Simulation summary

At the PBEsol level, the (11-20) surface of Ga2AlP2Sb (P3m1) (6.0 Å film) shows a nearest-neighbor distance averaged over all atoms of 2.394 Å, an extent of the slab's atomic coordinates along the surface normal of 4.953 Å and a shortest interatomic distance of 2.323 Å.

At the r2SCAN+rVV10 level, the (11-20) surface plane of wurtzite indium monoantimonide (11.7-Å-thick slab) shows an IP of 4.92 eV. Experimentally, InSb (F-43m) has an ionisation energy of 4.8 eV (photoemission threshold).

At the PBEsol level, a neutral Al vacancy in ScAl2N3 (Immm) (30-atom cell, from the pure elements) (remark: doubtful) shows a ΔEf of 7.54 eV.

According to PBE+D3(BJ), an ultrathin sheet of MgCuClBr3 (Cm) (N = 2 layers) has a magnetic moment per atom of 0.15 Bohr magnetons per atom.

According to HSE06@PBE, a sheet of HfZrS2Se2 (C2/m) (1 layer) has a calculated lowest direct band-gap energy E_dir of 1.444 eV.

At the HSE06@PBE level, the (010) surface plane of In2GaAlP4 (Cm) (4.0-Å-thick slab) shows a calculated band-gap energy of 2.70 eV. In experiments on bulk Al0.25Ga0.25In0.5P (alloy, F-43m), the band gap is 2.25 eV (disordered alloy, at direct-indirect crossover composition).

According to PET-MAD-S 1.6 (machine-learned potential), a Ge dopant on a Sb site in InAlNSb (R3m) (site fraction 1/7) has a ΔE_sub of 0.20 eV.

At the PBEsol level, the (001) surface plane of hafnium oxysulfide (HfOS) (P213) (11.3-Å-thick slab) shows a specific surface energy of 1.66 J m-2.

According to PET-MAD-S 1.6 (machine-learned potential), the (100) surface plane of ordered W0.5Mo1.5N (Imm2) (8.4-Å-thick slab) has a specific surface energy of 2.15 J m-2.

According to PBE+D3(BJ), Al7SnTe2Se2S4 (Cm) (middle dopant–dopant configuration) has a shortest Sn–Sn distance of 3.689 Å.

According to PBEsol, aluminium (Al) (I4/mmm) has a DOS near EF (about ±0.4 eV) of 0.397 states/eV per atom, a maximum phonon frequency at Γ (simulation cell) of 320.7 cm-1, a direction-averaged Drude plasma frequency of 12.39 eV, an intraband plasma frequency ωp (E ∥ ab) of 12.34 eV, an intraband plasma energy for polarisation parallel to the c axis of 12.50 eV and a ⟨ρλ⟩ (orientational average) of 5.075 10⁻¹⁶ Ω m². In the lab, Al (Fm-3m) shows a plasma energy of 15.2 eV (from fit of measured dielectric function to free-electron model, optical) and a product of resistivity and mean free path of 7.6 10⁻¹⁶ Ω m² (single crystal, by Fuchs' model, residual resistivity against thickness). In the lab, Al (fcc, Fm-3m) shows a plasma energy of 14.75 eV (optical).

According to PBE, Nb2SiC (P4/mmm) has a length of lattice vector a of 3.422 Å, a c lattice constant of 4.850 Å, a ρ of 6.606 g/cc, a nearest-neighbor distance averaged over all atoms of 2.420 Å and a shortest interatomic distance of 2.420 Å.

At the RPBE level, rock-salt titanium(III) nitride shows a DOS near EF (about ±0.4 eV) of 0.417 states/eV per atom.

At the PET-MAD-S 1.6 (machine-learned potential) level, Cs4SnPb3I12 (I4/m) shows a volume of 48.8 Å³ per atom.

According to PBE, the (11-20) surface plane of ZrTaC2 (R-3m) (8.0-Å-thick slab) has a WF of 3.61 eV.

At the PBEsol level, GeTiO4 (P321) shows an average ε∞ of 2.973, a n∞ (orientational average) of 1.724 and an extraordinary minus ordinary refractive index of 0.013.

According to PW91, the (11-20) surface of WMoN2 (P63/mmc) (5.7 Å film) has a WF of 4.18 eV.

At the PET-MAD-S 1.6 (machine-learned potential) level, CdSnSeTe (R3m) shows a volume of 27.8 Å³ per atom.

At the PBE level, a (0001) thin film of germanium(IV) oxide (GeO2) (approximately 10 Å thick, with S on the outermost O sites) shows a calculated band-gap energy of 1.14 eV.

At the LDA level, a neutral C vacancy (4-fold site) in PbSi4C5 (I-4) (supercell size: 30 atoms, reference: pure elements) (remark: doubtful: it includes the strain energy of another functional's geometry) shows a ΔEf of 4.80 eV.

At the PBE level, an ultrathin sheet of ordered MoSe1.5Te0.5 (Pmc21) (layer number N = 1) (remark: doubtful) shows a conduction band minimum below the vacuum level of 3.55 eV.

According to PBE, the (100) surface plane of barite-type barium selenate (4.6-Å-thick slab) has a specific surface energy of 0.31 J m-2.

At the PET-OMAD-S (machine-learned potential) level, the (11-20) surface plane of In3As2Sb (P3m1) (4.4-Å-thick slab) shows a specific surface energy of 0.41 J m-2.

According to PBE, the (11-20) surface of AgCuCl2 (P3m1) (7.9 Å film) has a specific surface energy of 0.00 J m-2.

According to r2SCAN+D3(BJ), an ultrathin sheet of ordered WS1.5Se0.5 (Pm) (layer number N = 1) has a directionally averaged hole effective mass (harmonic mean) of 0.406 m0.

At the SevenNet-0 (machine-learned potential) level, GaAlSb2 (R3m) shows a volume of 30.2 Å³ per atom.

According to PBE, a neutral Al vacancy in zinc-blende aluminium arsenide (supercell of 32 atoms) has an average outward relaxation of the first-neighbor shell around the defect of -0.101 Å and a maximum host-atom displacement Δr_max of 0.101 Å.

At the HSE06@PBE level, InAlGa2O6 (R3) shows a calculated band-gap energy of 4.32 eV.

According to WC, MgCd4S4Te (I-4m2) (remark: doubtful: it includes the strain energy of another functional's geometry) has an E_f of -0.72 eV/atom.

According to HSE06@PBE, the (010) surface of RbAlO2 (Pna21) (11.9 Å film) has a calculated lowest direct band-gap energy E_dir of 4.394 eV.

At the MS2 level, InGa5P3Sb2As (Pm) (remark: doubtful: it includes the strain energy of another functional's geometry) shows an E_f of -0.25 eV/atom.

According to HSE06+D3(BJ), an ultrathin sheet of diantimony tritelluride (Sb2Te3) (R-3m) (N = 3 layers) has a calculated lowest direct band-gap energy E_dir of 0.409 eV.